First-principles data

With DFT (PBEsol), we obtain for MnGa₂O₄ (space group I-4, tetragonal) a volume of 13.4 Å³/atom.

Calculations on AgMgBi (space group C2/m, monoclinic) with AM05 yield a density of states within about 0.2 eV of the Fermi level of 0.179 states/eV per atom.

With DFT (PBEsol), we obtain for Cu2CdGeTe2Se2 (space group Fmm2) a density of states within about 0.4 eV of the Fermi level of 0.148 states/eV per atom, a shear modulus (Hill average) of 22.23 GPa, a Young's modulus (Hill average) of 59.25 GPa, a highest zone-centre vibration of the computed cell of 238.5 cm⁻¹, a Poisson's ratio (Hill average) of 0.333 and a longitudinal speed of sound in a polycrystal of 3.853 km/s.

Calculations on Pb₅HgSe₃Te₃ (space group P3m1, trigonal) with DFT-LDA yield a formation energy of -0.36 eV/atom.

With DFT (PBEsol), we obtain for LuFCl2 (space group C2/c) (at 16 GPa) a lowest optical phonon at the zone centre (negative if imaginary) of 101.4 cm⁻¹, a mean electronic relative permittivity of 4.032 and a long-wavelength refractive index (mean over directions) of 2.008.

Calculations on Cd3SbClI2 (space group Pm) with EV93 yield a mean electron effective mass of 0.20 m_e.

With r2SCAN meta-GGA, we obtain for TaAgZn₂ (space group P4mm, tetragonal) a density of 11.18 g/cm³, a mean distance to the nearest neighbour of 2.695 Å, a lattice constant a of 2.866 Å, a lattice constant c of 7.585 Å and a mean distance from the Ag site to its 12 nearest neighbours of 2.859 Å.

With DD-RSH-CAM, we obtain for LaGeN₂F (space group Cmcm, orthorhombic) (-2.4% [100] uniaxial strain, lateral dimensions fixed) a calculated band gap of 3.35 eV.

Calculations on Au4SnPbSb4 (space group C2/m) with HSE06 hybrid DFT yield a volume of 24.5 Å³/atom.

With PBEsol on HSE06 bands + spin-orbit coupling, we obtain for cubic BP (ε_[110] = +1%, uniaxial) an electron mobility at 300 K (mean over directions) of 1709 cm²/(V s), an electron mobility at 300 K (along the stress) of 2710 cm²/(V s), an electron mobility at 300 K (across the stress, on average) of 1208 cm²/(V s), a hole mobility at 300 K (mean over directions) of 1572 cm²/(V s), a hole mobility at 300 K (along the stress) of 1318 cm²/(V s) and a hole mobility at 300 K (across the stress, on average) of 1700 cm²/(V s). Experimentally, unstrained BP (F-43m) has a hole mobility of 70 cm²/(V s) (300 K). Experimentally, unstrained BP (zincblende, F-43m) has an electron mobility of 120 cm²/(V s) (300 K, drift mobility).

Calculations on Ba3Lu4O9 (space group R32) (-1% biaxial strain in the (0001) plane) with mBEEF yield a calculated band gap of 4.05 eV. As measured, unstrained Ba3Lu4O9 (R3) has a band gap of 5.64 eV (powder, diffuse reflectance).

With r2SCAN meta-GGA, we obtain for BeHgZnTe3 (space group Imm2) a hole mass (harmonic mean over directions) of 0.208 m_e.

Calculations on Co₄Zn (space group I4/m, tetragonal) (pressure: 4 GPa) with r2SCAN meta-GGA yield a lowest optical phonon at the zone centre (negative if imaginary) of 195.7 cm⁻¹.

Calculations on InAl3P4 (space group P3m1) (+6.75% shear strain between [0001] and [1-100]) with DFT (PBEsol) yield an energy relative to the unstrained cell of 9.975 meV/atom and a shear stress of 2.182 GPa.

Calculations on Sr₂FeAgO₆ (space group R-3, rhombohedral) with DFT (PBEsol) yield a volume of 12.0 Å³/atom.

With DD-r2SCANH, we obtain for rhombohedral Al4C3 (space group R-3m) (-3% uniaxial strain along [1-100]) a calculated smallest direct gap of 3.070 eV.